Computed values

According to GGA-PBE, BaCaCu2O4 [Amm2] (at 4 GPa) has a d_max from Ca to its first coordination shell of 2.693 angstrom and a change in cell volume of -4.595 %. Experiment gives Co (fcc, Fm-3m) a saturation moment per atom of 1.7 μB (approximate value). According to PW91, beta-cobalt (collinear AFM, moments changing sign from one (111) plane to the next) has a net spin moment of 0.00 μ_B/atom. According to GGA-PBEsol, ordered Cd0.25Hg0.25Zn0.5Se [P3m1, No. 156] (remark: without LO-TO splitting) has a top zone-centre optical mode of 224 1/cm. At the revPBE level, iron nickel boride (FeNiB2) [Imma, No. 74] shows a D(E) averaged from about 0.2 eV below to about 0.2 eV above EF of 0.416 states/eV per atom, a spin polarization near the Fermi level of -41.43 % and a maximum local spin moment of 0.824 μB. At the CHGNet 0.3.0 (machine-learned potential) level, ordered Ge0.125Si0.875 [Amm2, No. 38] (uniaxially strained by +1% along [001], zero transverse strain) shows a lowest optical phonon frequency at Γ (imaginary shown as negative) of 95.75 1/cm. At the LDA level, ordered Ge1.5Si1.5N4 [R3, No. 146] (+1.6% isotropic strain within the (0001) plane) shows a volume per atom of 10.6 A^3/atom. As measured, FeNi3 (Pm-3m) has a volume of 11.14 Å³/atom (diffraction). At the GGA-PBEsol level, the Fe-Ni compound FeNi3 [Cmmm, No. 65] shows a volume per atom of 10.6 A^3/atom. According to optB88-vdW, zirconium titanium nitride (ZrTi5N6) [C2/m, No. 12] (-3% isotropic strain within the (001) plane) has a D(E) averaged from about 0.4 eV below to about 0.4 eV above EF of 0.393 states/eV per atom. At the r²SCAN level, Hf2TiVO8 [Cm] (+2% biaxial strain in the (100) plane, other dimensions held) shows a computed VBM–CBM gap of 0.77 eV. According to HSE06@PBE, ordered GaTe0.25Se0.375S0.375 [Cm, No. 8] has a computed VBM–CBM gap of 1.60 eV. According to GGA-PBE, YInN2 [P4/mmm] (+1% uniaxial strain along [110]) has a mean lateral strain ε_lat of -0.251 %. At the revPBE level, Ag3Cl2Br [Immm, No. 71] shows a G_Hill of 6.25 GPa, a modulus of elasticity (Hill average) of 17.54 GPa, a Poisson's ratio νH in the Hill approximation of 0.403, an aggregate compressional wave velocity VP of 2.698 km s⁻¹ and a polycrystalline transverse sound velocity of 1.087 km s⁻¹.